Calculated properties

In the lab, LaRhAs (I41md) shows a volume of 21.84 Å³/atom (diffraction). HSE predicts that the lanthanum rhodium arsenide LaRhAs in I41md, no. 109 has an average volume per atom of 21.8 Å³ per atom.

MS0 gives the barium magnesium molybdenum oxide Ba2MgMoO6 in Fm-3m, no. 225 a formation energy from the elements of -2.83 eV/atom.

GGA-PBEsol gives LiICl2 in P63/mmc (remark: doubtful) an ε(0) of 12.0.

vdW-DF2 predicts that Ru2Pt3Ag intermetallic in P4/mmm, no. 123 has a density of states N(E) averaged over approximately E_F ± 0.2 eV of 1.333 states/eV per atom.

HSE gives the barium aluminum silver germanide BaAl2AgGe in I4mm, no. 107 a calculated VBM–CBM gap of 0.00 eV.

HSE gives GaSbO4 in P21/c an average volume per atom of 10.8 Å³ per atom.

Stillinger-Weber (force field) gives Cd2Zn3S2Te3 in R3m (at 1 GPa) a lowest zone-centre optic mode frequency (negative when imaginary) of 36.30 cm-1.

MS1 predicts that Au3NbSe2STe in Cm has a formation energy from the elements of -0.36 eV/atom.

GGA-PBEsol gives thortveitite-type scandium pyrogermanate ((100)-plane biaxial strain: +1.5%) (remark: without LO-TO splitting) a maximum zone-center phonon frequency (no LO-TO splitting) of 983 cm-1.

GGA-PBEsol gives TaNbW4Mo2 in P-4m2 an intrinsic resistivity at 300 K of 5.4 micro-ohm cm.

HSE predicts that BaSrInAsO6 in F-43m has a calculated lowest direct band-gap energy E_dir of 2.079 eV.

GGA-PBEsol predicts that MgSe5Te2Zn6 in R3m, no. 160 has a formation energy from the elements of -0.62 eV/atom.

rev-vdW-DF2 predicts that Nb6SnIr intermetallic in Pm-3, no. 200 has a density of states N(E) averaged over approximately E_F ± 0.4 eV of 1.046 states/eV per atom.

vdW-DF-cx gives Ta2NbIn intermetallic in P4/mmm, no. 123 (remark: doubtful) a mean carrier speed at the Fermi energy of 3.396 10⁵ m/s.

PET-MAD-S 1.6 (machine-learned potential) gives FNaRaS in P4/nmm, no. 129 a lowest zone-centre optic mode frequency (negative when imaginary) of 39.95 cm-1.

HSE gives GeNa2PbSe4 in Cm, no. 8 ((010)-plane biaxial strain: +0.75%) (remark: without LO-TO splitting) a maximum zone-center phonon frequency (no LO-TO splitting) of 278 cm-1.

GGA-PBEsol predicts that BaGe2Mg4Si in P4/mmm, no. 123 has an incompressibility of 52 GPa.

r²SCAN predicts that AuPt2 intermetallic in C2/m, no. 12 has a formation energy from the elements of 0.09 eV/atom.

LAK predicts that LaZr2Ga2 intermetallic in I4/mmm, no. 139 has a density of states N(E) averaged over approximately E_F ± 0.2 eV of 1.203 states/eV per atom.

DD-RSH-CAM gives the lithium beryllium arsenide LiBeAs in P63/mmc, no. 194 a calculated lowest direct band-gap energy E_dir of 2.454 eV.

GGA-PBEsol predicts that InGa4AsP4 in R3m has a directionally averaged hole effective mass (harmonic mean) of 0.191 m₀, a VRH shear modulus G of 45.12 GPa, a VRH Young's modulus of 113.2 GPa, a C11 of 143.3 GPa and a C12 of 45.75 GPa.

r²SCAN0 gives Al2As2Ga2SeSn in C2, no. 5 an average volume per atom of 24.4 Å³ per atom.

GGA-PBEsol predicts that HfGeSi2O8 in Immm has an effective mass of electrons of 0.36 m₀.

PBEsol+D3 gives Ga8Se7Te in P3m1, no. 156 an effective mass of electrons of 0.11 m₀.

HSE predicts that Li2TlAsS4 in I-42m has a calculated VBM–CBM gap of 2.29 eV.

r²SCAN gives TaNbPd3 intermetallic in Cmcm, no. 63 (lattice parameters set to TaNbAu3 values) a calculated VBM–CBM gap of 0.00 eV.

GGA-PBEsol predicts that Rh3CuTi4 intermetallic in P4/mmm, no. 123 has a lowest zone-centre optic mode frequency (negative when imaginary) of 68.90 cm-1.

HSE gives the lanthanum aluminum gallium oxide La2AlGaO6 in R-3, no. 148 a formation energy from the elements of -3.12 eV/atom.

r²SCAN+rVV10+SOC predicts that Ba2Ga4InMgZn2 in C222, no. 21 ((001)-plane biaxial strain: -1%) (remark: doubtful) has a density of states N(E) averaged over approximately E_F ± 0.2 eV of 0.397 states/eV per atom.

SevenNet-0 (machine-learned potential) predicts that the titanium niobium oxide TiNbO4 in I-4m2, no. 119 (+1% [001] uniaxial strain) has an average volume per atom of 12.7 Å³ per atom.

WC gives Zr3W intermetallic in Pm-3n, no. 223 a density of states N(E) averaged over approximately E_F ± 0.2 eV of 1.606 states/eV per atom.

DFT-LDA gives the titanium iron sulfide TiFe4S4 in I4/m, no. 87 (remark: doubtful: it includes the strain energy of another functional's geometry) a formation energy from the elements of -0.55 eV/atom.